When Sr3Fe2O5 (space group Immm) is calculated with r²SCAN, the largest local moment is 3.30 μB, the saturation magnetisation μ_0M_s is 0.00 T and the energy by which FM order is favored over the best competing order is -121 meV per magnetic atom. Experiment gives Sr3Fe2O5 (Immm) an ordered moment of 2.76 μB (for Fe, 1.4 K, neutron powder diffraction).